1. Ca3SeTe2 (space group Immm): DFT (PBEsol) cell volume per atom 29 A^3/atom
2. trigonal AlAg2Sc3 (space group P-3m1, #164): r2SCAN meta-GGA DOS within ~0.2 eV of EF 0.717 states/eV per atom, direction-averaged Drude plasma frequency 3.581 eV, free-carrier plasma energy in the ab plane 3.886 eV, Drude plasma frequency for light polarized along c 2.875 eV, bulk resistivity × MFP, directional mean 14.50 10⁻¹⁶ Ω m², product of resistivity and electron mean free path in the ab plane 12.34 10⁻¹⁶ Ω m²
3. tetragonal AuMoHf2 (space group P4/mmm, #123): DFT (PBEsol) elastic stiffness c13 126.7 GPa, elastic stiffness c33 211.9 GPa, elastic stiffness c44 59.66 GPa, polycrystalline Poisson's ratio ν (Hill average) 0.349, aggregate compressional wave velocity VP 4.025 km s⁻¹, polycrystalline shear wave velocity 1.939 km s⁻¹
4. monoclinic Al2BaO4 (space group C2, #5), uniaxial strain ∥ [001]: -2.4%: rigid-ion Morse (force field) cell volume per atom 15 A^3/atom [experimental value: unstrained Al2BaO4 (P6322): volume 14.88 Å³/atom (diffraction)]
5. tetragonal AlHg2LiSe4 (space group I-4, #82), ε_biax = +3% in the (110) plane: DFT (PBEsol) (remark: without LO-TO splitting) top zone-centre optical mode 347 cm^-1
6. trigonal MoTiGeC3 (space group P3m1, #156), ε_biax = +0.8% in the (0001) plane: PET-MAD-S 1.6 (machine-learned potential) lowest ω_opt(Γ) (< 0 if imaginary) 52.23 cm^-1
7. orthorhombic Zn3Hg2S2Te3 (space group Imm2, #44), uniaxial strain ∥ [100]: +1%: DFT (PBEsol) lowest ω_opt(Γ) (< 0 if imaginary) 10.23 cm^-1
8. trigonal AlBaAs2O8 (space group P-3m1, #164), lattice fixed to that of BaAlP2O8: DFT (PBEsol) DOS within ~0.4 eV of EF 0.534 states/eV per atom